a (110)-oriented Cs$_2$NiF$_6$ surface (Fm$\bar{3}$m, No. 225) (12.5 Å film) was studied in DFT (PBEsol), where its calculated band gap equals 1.41 eV. Within r2SCAN meta-GGA, a neutral $\mathrm{V_{O}}$ center (next to 1 Hf and 3 Mg) in ordered Mg$_2$Hf$_{0.5}$Ti$_{0.5}$O$_4$ (C2/m, No. 12) (28-atom cell) is found to have a mean outward shift of the defect site's first shell of neighbours of -0.027 Å and a largest shift of a host atom of 0.128 Å. Within r2SCAN meta-GGA, baddeleyite-type TiO2 (P21/c) (remark: doubtful: it includes the strain energy of another functional's geometry) is found to have an energy of formation of -3.30 eV/atom. Experimentally, TiO2 (rutile, P42/mnm) has a formation enthalpy of -912 kJ/mol (298 K). Within PET-MAD-S 1.6 (machine-learned potential), a (11$\bar{2}$0)-oriented TiW$_2$CN$_2$ surface (P$\bar{6}$m2, No. 187) (4.3 Å film) is found to have a surface energy of 3.46 J/m2. a (001)-oriented Li$_2$PtF$_6$ surface (P4$_2$/mnm, No. 136) (4.6 Å film) was studied in PET-MAD-S 1.6 (machine-learned potential), where its surface energy equals 0.43 J/m2. Within PBE+D3(BJ), ordered Lu$_2$Mg$_{0.5}$Hg$_{0.5}$S$_4$ (F$\bar{4}$3m, No. 216) is found to have a volume of 23.6 Å³/atom. Within DFT (PBE), Mo$_3$FeCo$_2$B$_3$ (Amm2, No. 38) (remark: doubtful: it includes the strain energy of another functional's geometry) is found to have an energy of mixing from MoFeB and MoCoB in the P-62m structure of -2.784 meV/atom. A 2D form of HfSSe (P3m1, No. 156) (3 layers) was studied in HSE06@PBE, where its ionization energy equals 6.15 eV. Within DFT (PBEsol), a (010)-oriented ordered WGe$_{0.5}$Si$_{1.5}$ surface (Amm2, No. 38) (9.1 Å film) is found to have a work function of 4.44 eV. a (100)-oriented TiMoGe$_2$Si$_2$ surface (C2, No. 5) (6.3 Å film) was studied in MACE-MPA-0 (machine-learned potential), where its surface energy equals 1.57 J/m2. MgGeO$_3$ (C2/m, No. 12) was studied in r2SCAN meta-GGA, where its calculated smallest direct gap equals 3.395 eV. Experiment gives MgGeO3 (Pbca) an optical gap of 5.68 eV (polycrystal, 295 K, diffuse reflectance). Within DFT (PBE), a $\mathrm{Ti_{In}}$ center (site 1 of 2) in AgCuIn$_2$Te$_4$ (I$\bar{4}$, No. 82) (1 in 8) is found to have a net spin moment of the cell of 0.937 μB and a largest spin moment on one atom of 1.061 μB. Within LAK, a neutral $\mathrm{V_{Ga}}$ center in Al$_2$GaAs$_3$ (Cc, No. 9) (36-atom cell) is found to have a calculated widest gap near the Fermi level of 1.906 eV and a calculated gap between filled and empty levels of 0.000 eV. Within DFT (PBE), a (11$\bar{2}$0)-oriented MgScGaO$_4$ surface (R3m, No. 160) (6.6 Å film) (remark: doubtful: it includes the strain energy of another functional's geometry) is found to have a surface energy of 1.15 J/m2. A neutral B interstitial in TaAs (P-6m2) (36-atom cell) was studied in DFT (PBE), where its density of states within about 0.4 eV of the Fermi level equals 0.242 states/eV per atom. Cd2Sn4S3Se3 (P2/m) was studied in DFT (PBEsol), where its mean distance from Cd to its 6 nearest neighbours equals 2.794 Å. Within DFT (PBEsol), FeIr$_3$ (Pm$\bar{3}$m, No. 221) (remark: doubtful) is found to have a lattice constant a of 3.745 Å, a density of 20.00 g/cm³, a mean distance to the nearest neighbour of 2.648 Å and a shortest distance between two atoms of 2.648 Å. Experimentally, it has a = 3.792 Å (chengdeite) and a density of 19.3 g/cm³ (chengdeite, X-ray density). a (110)-oriented FeCoPd$_2$ surface (Pmmm, No. 47) (4.4 Å film) was studied in PW91, where its net moment equals 1.48 μB/atom. Within DFT (PBEsol), a slab cut parallel to the (11$\bar{2}$0) plane of BaSi$_2$ (about 10 Å thick, with Ca for the outermost Ba) is found to have a mean distance to the nearest neighbour of 2.719 Å, a height between the outermost atoms of 8.360 Å and a distance from a replaced site to the nearest atom of the rest of the film of 3.401 Å. a (010)-oriented ordered BeCd$_{0.5}$Zn$_{0.5}$Te$_{1.5}$Se$_{0.5}$ surface (Cm, No. 8) (8.2 Å film) was studied in DFT (PBEsol), where its ionization energy equals 5.53 eV. Within PET-MAD-S 1.6 (machine-learned potential), GaAuS3 (Cc) is found to have a volume of 21.7 Å³/atom. A neutral $\mathrm{Bi_{i}}$ center in BiTeCl (P6$_3$mc, No. 186) (under -1% of biaxial strain in the (0001) plane (on the ordered crystal's own axes), 24-atom cell) was studied in PBE+D3(BJ), where its largest shift of a host atom equals 2.577 Å. Within PBE0, ordered Ga$_{0.2}$Al$_{0.8}$P$_{0.2}$As$_{0.8}$ (R3m, No. 160) is found to have a calculated widest gap near the Fermi level of 2.630 eV and a calculated gap between filled and empty levels of 2.630 eV. A slab cut parallel to the (001) plane of Co$_2$CuAl (about 8 Å thick (on the ordered crystal's own axes), with Ti for the outermost Al) was studied in DFT (PBEsol), where its work function equals 4.62 eV.